First-principles data

When Mg2GeO4 (Fd-3m) (at 10 GPa) is calculated with PBEsol, the V/N is 9.6 Å³ per atom. In experiments on Mg2GeO4 (Fd-3m) at ambient pressure, the volume is 10.01 Å³/atom (diffraction).
We ran r2SCAN on BaSrScRuO₆ (F4̄3m, no. 216) (remark: not the ground state) and found that its crystallographic density Dx is 5.907 g/cm^3, its mean nearest-neighbour distance is 2.145 Å, its lattice parameter along the a axis is 8.067 Å and its mean bond length between the Ru site and its 6 nearest neighbours is 1.951 Å.
When MgZnS2 (Pmc21) (-3.6% uniaxial strain along [010]) is calculated with PBEsol, the conduction-band effective mass is 0.22 m₀.
We ran SG4 on Ca₅Bi₂OSe (P4/mmm, no. 123) and found that its V/N is 26.3 Å³ per atom.
We ran r²SCAN+rVV10 on AlGa5N5As (P3m1) (at 3 GPa) and found that its V/N is 12.6 Å³ per atom.
When Pb₃Hg₃S₂Se₄ (Cm, no. 8) is calculated with SevenNet-l3i5 (machine-learned potential), the Voigt–Reuss–Hill shear modulus is 5.41 GPa, the VRH-averaged elastic modulus E is 15.13 GPa, the Poisson's ratio (Hill) is 0.399, the longitudinal wave velocity of the polycrystalline aggregate is 2.184 km s⁻¹, the shear sound speed (polycrystalline) is 0.896 km s⁻¹ and the Debye temperature derived from elastic moduli is 94.20 K.
We ran PBEsol on AgPS (Pnma) and found that its V/N is 20.1 Å³ per atom.
We ran SevenNet-0 (machine-learned potential) on CePtPO (P4/nmm, no. 129) and found that its ΔHf is -1.90 eV/atom.
We ran PBEsol on CdGd₃O (R3̄m, no. 166) (uniaxial strain ∥ [0001]: -3%) and found that its V/N is 21.4 Å³ per atom.
When Co₅Ge₃ (Cmmm, no. 65) ((010) plane strained biaxially by +2.4%) is calculated with PBEsol, the V/N is 11.5 Å³ per atom.
We ran vdW-DF3-opt2 on NbZrSTe₃ (P3m1, no. 156) and found that its ΔHf is -0.78 eV/atom.
We ran PET-OMAD-S (machine-learned potential) on Ti₃MoC₄ (I4/mmm, no. 139) and found that its frequency of the lowest Γ-point optical mode (negative values denote imaginary frequencies) is 219.2 cm⁻¹.
When a freestanding sheet of As₂Se₃ is calculated with PBEsol, the E_vac − E_CBM is 4.42 eV.
When CN₂OSe₂ (P2₁2₁2₁, no. 19) is calculated with HSE06+D3(BJ), the calculated direct gap Eg,dir is 2.288 eV and the median optical transition energy is 6.933 eV.
We ran rev-vdW-DF2 on WS₂ (P6̄m2, no. 187) (under an applied pressure of 1.5 GPa) and found that its conduction-band effective mass is 0.59 m₀.
We ran HSE06 on V₂MoO₈ (Cmm2, no. 35) ((010) plane strained biaxially by +1%) and found that its calculated band gap is 2.10 eV.
When ScMnH₅ (C2/c, no. 15) is calculated with HISS (remark: doubtful: the run may have ended in a false, metastable or unconverged electronic or spin state), the calculated band gap is 0.00 eV.
When Al2TaNbO8 (Cm) (-2% biaxial strain in the (100) plane) is calculated with PBEsol, the V/N is 11.5 Å³ per atom.
When C5H5FIN (P21/m) (at 4.5 GPa) is calculated with HSE06+D3, the calculated direct gap Eg,dir is 2.780 eV.
When wolframite-type FeVO₄ (P2/c, no. 13) is calculated with HLE17, the net spin moment is 0.83 μB per atom.
When Ti3Ru2In3 (P-62m) is calculated with r2SCAN, the lattice parameter along the a axis is 7.274 Å, the c lattice constant is 3.078 Å, the crystallographic density Dx is 8.124 g/cm^3 and the mean nearest-neighbour distance is 2.733 Å.
When TiWAl₁₀ (P312, no. 149) ((0001) plane strained biaxially by +1%) is calculated with HSE06, the electronic density of states near the Fermi level (within about 0.4 eV) is 0.280 states/eV per atom and the spin polarisation of the electronic states near the Fermi level is -36.37 %.
When Cs₄CrSnBr₁₂ (R3̄m, no. 166) is calculated with r²SCAN+rVV10, the electronic density of states near the Fermi level (within about 0.4 eV) is 0.883 states/eV per atom, the spin polarisation of the electronic states near the Fermi level is 24.83 % and the largest single-site spin moment (m_max) is 2.568 Bohr magnetons.
We ran PBEsol on Nb2PdSe4 (C2/m) and found that its Debye temperature derived from elastic moduli is 276.0 K.
When CoAg₅Al (I4mm, no. 107) is calculated with PET-OMat-S (machine-learned potential), the frequency of the lowest Γ-point optical mode (negative values denote imaginary frequencies) is 47.38 cm⁻¹.
We ran PBEsol on B3 BeTe (uniaxial strain ∥ [110]: -2.4%) and found that its conduction-band effective mass is 0.33 m₀.
We ran LDA on Ni₃CuAl₂ (P3m1, no. 156) and found that its V/N is 11.4 Å³ per atom.
We ran r2SCAN on NbW2Mo4 (C2/m) (at 8 GPa) and found that its d_max from Mo to its first coordination shell is 2.767 Å and its volumetric strain is -2.751 %.
We ran PET-OMAD-S+D3(BJ) (machine-learned potential) on GeI₃ (R3̄, no. 148) (+3% equibiaxial strain in (101̄0), other strain components zero) and found that its strain-induced change in total energy is 5.232 meV/atom and its average in-plane stress (σxx + σyy)/2 (tensile > 0) is 0.690 GPa.
When C6H6N2O2Te (P-1) (at 2 GPa) is calculated with r²SCAN+D4+SOC (remark: doubtful), the conduction-band effective mass is 2.44 m₀.
We ran MACE-MPA-0 (machine-learned potential) on IrCo₄Ag (P3m1, no. 156) and found that its Voigt–Reuss–Hill shear modulus is 73.84 GPa, its VRH-averaged elastic modulus E is 196.7 GPa, its C11 is 353.4 GPa, its C12 is 171.2 GPa, its C13 is 105.5 GPa and its C33 is 303.9 GPa.
When Sn₈GePb₇ (P4̄, no. 81) is calculated with PBEsol, the V/N is 36.8 Å³ per atom.